First-principles data

## Ca5MgB2N6 (Cmmm)
r²SCAN results
calculated energy gap: 1.3 eV

## Hf4CuAl2 (Cmmm)
r²SCAN results
calculated energy gap: 0.0 eV

## potassium bicarbonate (KHCO₃) (P1̄, No. 2), start: r²SCAN
GW (G0W0 from r²SCAN) results
calculated energy gap: 9.0 eV

## sodium aurate (NaAuO₂) (Pmmm, No. 47)
HSE results
calculated energy gap: 2.5 eV

## silver selenide (Ag₂Se) (Pnma, No. 62), start: HSE06
GW (G0W0 from HSE06) results
calculated energy gap: 0.3 eV
experiment: Ag2Se (orthorhombic, P212121): band gap = 0.15 eV

## LiTlO (P4/nmm, No. 129)
HSE results
calculated energy gap: 1.9 eV

## mercuric sulfate (HgSO₄) (C2, No. 5)
r²SCANh results
calculated energy gap: 3.6 eV
experiment: HgSO4 (Pmn21): band gap = 4.13 eV (298 K, UV-Vis-NIR transmittance)

## NaPt₄As₂ (P4₂/mnm, No. 136)
r²SCAN results
calculated energy gap: 0.0 eV

## Tl₂OF₂ (Pnma, No. 62)
HSE results
calculated energy gap: 2.4 eV

## CsKPtP₂ (Cmcm, No. 63)
HSE results
calculated energy gap: 1.8 eV

## germanium dichloride (GeCl₂) (Fdd2, No. 43)
DD-RSH-CAM with spin-orbit coupling results
calculated energy gap: 4.9 eV

## Ba₂CuIrO₆ (I4/m, No. 87)
r²SCAN results
calculated energy gap: 0.5 eV

## LiSbSeS (Cc, No. 9)
HSE results
calculated energy gap: 1.0 eV

## T2-MgAl₂C₂ (P3̄m1, No. 164)
HSE results
calculated energy gap: 2.5 eV

## NaPS₃ (Cm, No. 8)
HSE results
calculated energy gap: 1.1 eV

## Na3AcCl6 (P21/c)
HSE results
calculated energy gap: 6.4 eV

## wurtzite aluminum nitride (P6₃mc, No. 186)
HSE results
calculated energy gap: 5.6 eV
experiment: band gap = 6.2 eV (wurtzite, 298 K)

## Cs₂BiF₅ (I4mm, No. 107)
G0W0 with spin-orbit coupling results
calculated energy gap: 7.9 eV

## strontium hexafluorosilicate (SrSiF₆) (R3̄m, No. 166)
HSE results
calculated energy gap: 9.9 eV

## BaZnPH (P4/nmm, No. 129)
GW (G0W0 from HSE06) results
calculated energy gap: 1.6 eV

## Ba4Lu2Ti2O11 (R-3m)
HSE results
calculated energy gap: 5.5 eV

## Lu2Os2Rh3B4 (Fmmm)
r²SCAN results
calculated energy gap: 0.0 eV

## CaCdClF₃ (R3m, No. 160)
r²SCAN results
calculated energy gap: 4.6 eV

## iron(II,III) oxide (Fe₃O₄) (Imma, No. 74)
r²SCAN+U results
calculated energy gap: 0.4 eV

## SrYAgSe₃ (Cmcm, No. 63)
HSEsol results
calculated energy gap: 2.1 eV

## VMoCo₂ (Fm3̄m, No. 225)
GGA-PBE results
calculated energy gap: 0.0 eV

## Ca2LuF7 (P-1)
r²SCAN results
calculated energy gap: 8.1 eV

## Ba₃SnO₅ (I4/mcm, No. 140)
HSEsol results
calculated energy gap: 2.9 eV

## cesium hydrogen sulfate (CsHSO₄) (P2₁, No. 4)
HSE results
calculated energy gap: 7.7 eV

## KLi2MnF6 (P-1)
r²SCAN+U results
calculated energy gap: 0.8 eV

## RbNa₂CuS₂ (I4/mmm, No. 139)
HSE results
calculated energy gap: 3.1 eV

## Pb₂AlCl₇ (Pmn2₁, No. 31)
HSE results
calculated energy gap: 4.8 eV